Task: estimate the AM05 result for monoclinic Sn₂Si₂SbPAs₂ (C2) (remark: doubtful: it includes the strain energy of another functional's geometry).
Answer: formation energy per atom 0.11 eV per atom

Task: estimate the GGA-PBEsol result for tetragonal Cs₂KSnOF₅ (I4mm).
Answer: formation energy per atom -2.57 eV per atom

Task: estimate the PET-OMat-S (machine-learned potential) result for Cs2CrClBr5 (I4mm) (-2.4% biaxial strain in the (001) plane).
Answer: volume per atom 35.1 Å^3/atom

Task: estimate the GGA-PBEsol result for In3AlGa2P3Sb3 (P31m) (remark: without LO-TO splitting).
Answer: highest-frequency Γ mode without LO–TO splitting 401 cm-1

Task: estimate the GGA-PBEsol result for hexagonal Hf₆Bi₂P (P6̄2m) (using the Ti₆Bi₂P cell parameters).
Answer: optical reflectivity at a wavelength of 589 nm 58.00 %, n(589 nm) 3.889, extinction coefficient at 589 nm 3.624, n(193 nm) 2.108 and extinction coefficient at 193 nm 2.233

Q: What does GGA-PBEsol give for Cd3HgZn4Se8 (R3m) (at 6 GPa)?
A: The volume per atom is 23.2 Å^3/atom.

Task: estimate the MS-B86bl result for Ti2MnIn (P4/mmm) (at 8 GPa).
Answer: near-Fermi-level density of states (DOS, window half-width ≈ 0.2 eV) 0.376 states/eV per atom and average electron speed at the Fermi level 2.694 10⁵ m/s

Q: What does r²SCAN give for monoclinic YCoNi₃Sn₆ (Cm) (ε_biax = -2% in the (001) plane)?
A: The lattice parameter along the a axis is 9.165 Å, the b-axis lattice constant is 9.284 Å, the lattice parameter c is 6.740 Å, the mass per unit volume is 8.203 g cm⁻³, the mean distance to the closest neighbouring atom is 2.547 Å and the shortest center-to-vertex distance in the Y coordination polyhedron is 3.153 Å.

Task: estimate the PET-OMat-S (machine-learned potential) result for tetragonal Na₂ZnSiTe₄ (I4̄).
Answer: c44 13.83 GPa, Poisson's ratio (Voigt–Reuss–Hill average) 0.336, speed of sound (longitudinal, polycrystalline) 2.879 km/s, transverse wave speed cT in a polycrystalline solid 1.432 km/s and Debye temperature from elastic constants 147.6 K

Q: What does GGA-PBEsol give for rocksalt sodium chloride (biaxially strained by +2.25% in the (110) plane, cell otherwise fixed)?
A: The softest optical mode frequency at q = 0 (negative if unstable) is 137.4 cm-1, the relative permittivity εr (electronic contribution, averaged over directions) is 2.529 and the directionally averaged long-wavelength refractive index is 1.590.
Measurements on unstrained NaCl (Fm-3m) find a refractive index of 1.5443 (visible light). Measurements on unstrained NaCl (cubic, Fm-3m) find an electronic permittivity of 2.25.

Q: What does r2SCAN+rVV10 give for monoclinic TaNbVWTe₈ (Cm) (biaxially strained by +4.5% in the (100) plane, cell otherwise fixed) (remark: doubtful)?
A: The net spin moment is 0.21 Bohr magnetons per atom.

Task: estimate the r2SCAN+D3(BJ)-ATM result for C4H12Br6O4Ta2 (P-1).
Answer: volume per atom 14.8 Å^3/atom
In the lab, it shows a volume of 14.38 Å³/atom (100 K, diffraction).

Task: estimate the SevenNet-0 (machine-learned potential) result for cubic CsGaCl₃ (Pm3̄m) (starting from the Pm-3m structure).
Answer: incompressibility 27 GPa

Task: estimate the GGA-PBEsol result for trigonal MgHg₄S₅ (P3m1).
Answer: volume per atom 24.9 Å^3/atom

Q: What does HSE06+BSE give for orthorhombic BeSiN2 (Pna21) (-1.5% biaxial strain in the (010) plane, other dimensions held)?
A: The n_BSE(589 nm) is 2.139.

Task: estimate the HSE06 result for RhSb3Se3S5 (Cm) (remark: doubtful: it includes the strain energy of another functional's geometry).
Answer: formation energy per atom -0.23 eV per atom

Q: What does GGA-PBEsol give for monoclinic Cd₂Al₃GaTe₈ (C2)?
A: The electron band mass is 0.40 m₀.

Q: What does PET-OMat-S (machine-learned potential) give for tetragonal Mo₂FeGaN (P4/mmm)?
A: The c44 is 95.03 GPa, the Poisson's ratio (Voigt–Reuss–Hill average) is 0.292, the speed of sound (longitudinal, polycrystalline) is 6.343 km/s, the transverse wave speed cT in a polycrystalline solid is 3.438 km/s and the Debye temperature from elastic constants is 488.4 K.

Q: What does HSE06 give for 2H-tungsten ditelluride (+1.5% [112̄0] uniaxial strain, lateral dimensions fixed)?
A: The optical reflectivity at a wavelength of 589 nm is 40.02 %, the n(589 nm) is 4.318, the extinction coefficient at 589 nm is 0.718, the n(193 nm) is 1.527 and the extinction coefficient at 193 nm is 2.498.

Task: estimate the r²SCAN result for cubic MgVRh₂ (Fm3̄m).
Answer: incompressibility 184 GPa

Task: estimate the r²SCAN result for NpPd2Si2 (I4/mmm) (+2.4% biaxial strain in the (110) plane) (remark: not the ground state).
Answer: near-Fermi-level density of states (DOS, window half-width ≈ 0.2 eV) 0.705 states/eV per atom, spin polarisation in the vicinity of the Fermi level 17.33 %, strain energy Es 11.94 meV/atom and half-trace of the in-plane stress tensor (compression negative) 4.271 GPa

Q: What does r²SCAN give for chalcopyrite zinc tin phosphide?
A: The volume per atom is 22.6 Å^3/atom.

Task: estimate the r2SCAN+D3(BJ) result for monoclinic C₂H₈N₄O₃ (P2₁/c) (1 GPa).
Answer: longest H–neighbour distance in the first coordination sphere 1.031 Å and volume strain εV -4.622 %

Q: What does optB88-vdW give for InPTe (C2/m) (remark: doubtful: differences from other cells or methods may come from unequal k-meshes, smearings or other settings)?
A: The softest optical mode frequency at q = 0 (negative if unstable) is 15.04 cm-1.